First-principles data

Y₃AuZn₂AlGa₂ (#38); r2SCAN; mean bond length at the Ga site for 12-fold coordination: 3.043 angstrom
digallium pentatelluride (Ga₂Te₅) (#12); HSE06+D3(BJ); calculated band gap E_g: 0.54 eV; vs experiment: Ga2Te5 (I4/m): smallest direct gap 1.36 eV (film, optical absorption corrected for scattering)
LaPtSbO6 (P312), neutral Sb vacancy, 54-atom cell; r2SCAN; total spin magnetic moment of the cell: 5 Bohr magnetons; max. atomic spin moment m_s: 0.465 Bohr magnetons
La₂SnGe₂ (#127), antimony substituting for tin, sublattice concentration 1/6; HSE06; electronic density of states near the Fermi level (within about 0.4 eV): 0.362 states/eV per atom
CsCrSe₂ (#166), (11-20) slab, d_slab = 5.8 Å; r²SCAN+rVV10; E_vac − E_F: 3.32 eV
marcasite-type ruthenium dinitride, nickel substituting for ruthenium, sublattice concentration 1/8; r2SCAN; energy of substitution: 0.08 eV
SrPdZnSn₂, (100) slab, ~9 Å thick, indexed on the ordered crystal's axes, outermost Pd replaced by Pt; PBEsol; avg. NN distance r_NN: 2.792 angstrom; out-of-plane distance between the outermost atoms: 7.239 angstrom; distance from a substituted site to the nearest host atom in the film: 2.616 angstrom
Cd₄S₃Se (#31); HISS; calculated band gap E_g: 2.45 eV
InSbTe2 (P4/mmm), neutral Sb-on-In antisite, 32-atom cell, from the pure elements; OFR2 (remark: doubtful: it includes the strain energy of another functional's geometry); formation energy: 0.84 eV
Y₃WO₇ (#20), nitrogen substituting for oxygen (site 2 of 5), sublattice concentration 1/28; BEEF-vdW; electronic density of states near the Fermi level (within about 0.4 eV): 0.261 states/eV per atom
PdTeO₃ (#11); HISS; calculated largest gap near E_F: 3.014 eV; calculated E_LUMO − E_HOMO: 3.014 eV
Mg4CdZnO6 (C2/m), neutral Zn-on-Mg antisite (site 1 of 2), 24-atom cell; HSE06; calculated largest gap near E_F: 3.700 eV; calculated E_LUMO − E_HOMO: 3.700 eV
NbW₂Mo₅ (#139), neutral niobium-on-tungsten antisite defect, simulation box of 32 atoms; HSE12; electronic density of states near the Fermi level (within about 0.4 eV): 0.358 states/eV per atom
ilmenite-type LN, tellurium substituting for niobium, sublattice concentration 1/8; DD-RSH-CAM; calculated largest gap near E_F: 3.631 eV; calculated E_LUMO − E_HOMO: 1.928 eV; total spin magnetic moment of the cell: 1 Bohr magnetons; max. atomic spin moment m_s: 0.148 Bohr magnetons; vs experiment: undoped LiNbO3 (R3c): band gap 4.0 eV (approximate)
Y8C4Bi (C2/m), neutral Y interstitial, 26-atom cell; rMS-RPBEl; electronic density of states near the Fermi level (within about 0.4 eV): 0.740 states/eV per atom
Cd₄ZnS₅ (#44), (1 0 0) slab, d_slab = 4.0 Å; HSE06; avg. NN distance r_NN: 2.385 angstrom; film thickness (nucleus to nucleus): 2.538 angstrom; minimum nearest-neighbour distance: 2.256 angstrom